crystal  symmetry  system  theory  remark  result  measured
Cd2Ni3Co3N2  Pmmm, no. 47  O(N) defect (next to 4 Co and 2 Ni), 25% O-doped  revPBE  -  density of states within about 0.4 eV of the Fermi level 0.823 states/eV per atom; spin polarisation near the Fermi level -52.85 %; net spin moment of the cell 7.506 μB; largest spin moment on one atom 1.146 μB  -
Li2CdPd  Fm-3m  -  revPBE  -  density of states within about 0.4 eV of the Fermi level 0.317 states/eV per atom  -
Au3Ni2Fe3  P2/m, no. 10  -  LDA (VWN)  -  density of states within about 0.4 eV of the Fermi level 0.945 states/eV per atom; spin polarisation near the Fermi level -53.20 %; largest spin moment on one atom 2.647 μB  -
SnInCuAu  P3m1, no. 156  -  PBEsol  -  density of states within about 0.4 eV of the Fermi level 0.341 states/eV per atom  -
gamma-molybdenum monocarbide  -  Fe(Mo) defect, 5.56% Fe-doped  PBEsol  -  density of states within about 0.4 eV of the Fermi level 0.240 states/eV per atom  -
Nb5Ta3N8  Pm, no. 6  Pb(Nb) defect (site 5 of 5), 20% Pb-doped  WC  -  density of states within about 0.4 eV of the Fermi level 0.265 states/eV per atom  -
tetragonal WSi2  I4/mmm  Sn substituting for Si, under +2% of biaxial strain in the (001) plane, 5.56% Sn  PBEsol  -  density of states within about 0.4 eV of the Fermi level 0.137 states/eV per atom  -
AuCoSi2  Pmn2_1, no. 31  Si(Au) (q = 0) defect, supercell size: 32 atoms  PBEsol  -  density of states within about 0.4 eV of the Fermi level 0.397 states/eV per atom  -
GeSi4C  Imm2  -  GFN1-xTB (tight binding)  -  density of states within about 0.4 eV of the Fermi level 0.100 states/eV per atom  -
Mo (molybdenum)  Im-3m, no. 229  Re(Mo) defect, 3.12% Re-doped  PBE  -  density of states within about 0.4 eV of the Fermi level 0.686 states/eV per atom  -
HfZr2Nb3N6  Pm  -  PBE  -  density of states within about 0.4 eV of the Fermi level 0.323 states/eV per atom  -
NbTaC2  P-6, no. 174  -  r²SCAN  doubtful: the cell's symmetry or starting geometry may have kept it from a lower structure  density of states within about 0.4 eV of the Fermi level 0.531 states/eV per atom  -
RbC8  P6/mmm  N substituting for C (site 2 of 2), 12.5% N  MS2  -  density of states within about 0.4 eV of the Fermi level 0.203 states/eV per atom  -
NiMoTi2  Fm-3m, no. 225  Ti(Mo) (q = 0) defect, supercell size: 32 atoms  PBEsol  -  density of states within about 0.4 eV of the Fermi level 0.784 states/eV per atom  -
C15 Co2Nb  -  v(Co) (q = 0) defect, supercell size: 24 atoms  PBE  doubtful: the average over energy may be far from the value at the Fermi level itself, and can even change the other way  density of states within about 0.4 eV of the Fermi level 1.609 states/eV per atom  -
Hf4CN3  Pm-3m  S substituting for C, 1 in 4  r²SCAN  -  density of states within about 0.4 eV of the Fermi level 0.290 states/eV per atom  -
LiGaTe2 (lithium gallium telluride)  R3m, no. 160  -  PBE  doubtful  density of states within about 0.4 eV of the Fermi level 0.089 states/eV per atom  -
W3Nb  Cmmm, no. 65  -  r²SCAN  -  density of states within about 0.4 eV of the Fermi level 0.452 states/eV per atom  -
HfZrN2  P4/mmm  F substituting for N (next to 2 Hf and 4 Zr), under +1% of biaxial strain in the (001) plane, 1 in 16  PBEsol  -  density of states within about 0.4 eV of the Fermi level 0.321 states/eV per atom  -
MoWSi4  P2_1/m, no. 11  -  rSCAN  -  density of states within about 0.4 eV of the Fermi level 0.094 states/eV per atom  -
Ni3Co  Cmmm, no. 65  -  PBEsol  -  density of states within about 0.4 eV of the Fermi level 1.331 states/eV per atom; spin polarisation near the Fermi level -70.45 %; largest spin moment on one atom 1.676 μB  Ni3Co (alloy, Fm-3m): ordered moment 1.9 μB (for Co, neutron diffuse scattering)
cesium-I  -  -  LDA  -  density of states within about 0.4 eV of the Fermi level 1.211 states/eV per atom  -
Zr2Hf3N5  C2/m, no. 12  v(Zr) (q = 0) defect, supercell size: 30 atoms  r²SCAN+rVV10  -  density of states within about 0.4 eV of the Fermi level 0.252 states/eV per atom  -
AlCuAg  P3m1, no. 156  -  PBE+D3(BJ)  -  density of states within about 0.4 eV of the Fermi level 0.314 states/eV per atom  -